Simulation summary

Crystal  Symmetry  Case  Theory  Remark  Average volume per atom [Å3/atom]  observed
Ca5Au4Cd  P4/mmm  -  GGA-PBEsol  -  24  -
RbCl2  I4/mmm  -  r2SCAN+D3(BJ)  -  34  -
Hf3Br2Cl4  P3m1  -0.75% biaxial strain in the (0001) plane  rev-vdW-DF2  -  22  -
CAsF5N2OS2  P21/c  -  vdW-DF  -  16  volume 14.87 Å³/atom (diffraction)
VHg  Pm-3m  -  r²SCAN  not the ground state; doubtful  18  -
Ag8CuSn3  P3m1  -  HSE06+D3(BJ)  -  18  -
Hf2TaS2Se4  P3m1  +1.6% uniaxial strain along [0001]  rev-vdW-DF2  -  23  -
C12H12S4  P21/c  pressure: 1 GPa  HSE06+D3(BJ)  -  9  C12H12S4 (P21/c) at ambient pressure: volume 10.66 Å³/atom (296 K, diffraction)
LaMn2  Fd-3m  -  vdW-DF  not the ground state  21  -
Pt3CuNiAl3  I4mm  -1% biaxial strain in the (100) plane  GGA-PBEsol  -  14  -
MnAl  Pm-3m  (001)-plane biaxial strain: +1.6%  MS1  -  13  -
Ag8Ni  I4/mmm  (001)-plane biaxial strain: +3%  GGA-PBEsol  -  16  -
ordered TaW0.8Mo0.2  P4/mmm  -1.5% [110] uniaxial strain  GGA-PBEsol  -  16  -
CO2  Cc  -  GGA-PBEsol  -  8  CO2 (Pa-3): volume 14.82 Å³/atom (150 K, diffraction)
Hf2ReCo3  P63/mmc  -  PET-OMat-S (machine-learned potential)  -  14  -
B2AsBi  R3m  -1% [11-20] uniaxial strain  PET-MAD-S 1.6+D3(BJ) (machine-learned potential)  -  17  -
In2Ga5PSb6  R3m  pressure: 1.5 GPa  r²SCAN  -  29  -
In3GaAl2Sb6  Cm  Cm chemical order, 50% hetero-pairs  PET-MAD-S 1.6 (machine-learned potential)  -  32  -
CaCoNiSi2  I-4m2  -  GGA-PBEsol  -  15  -
Pb2CdSnSe4  R3m  -  r²SCAN  -  27  -
L12 Pt3Sn  Pm-3m  -  GGA-PBEsol  -  16  volume 16.00 Å³/atom (diffraction)
Sn4FeAl2O  P-3m1  -  GGA-PBEsol  -  19  -
SrPtPb  P-6m2  -  MACE-MPA-0 (machine-learned potential)  -  28  -
C4H5NO4Se  P-1  +2.4% [010] uniaxial strain  r2SCAN+D3(BJ)  -  10  -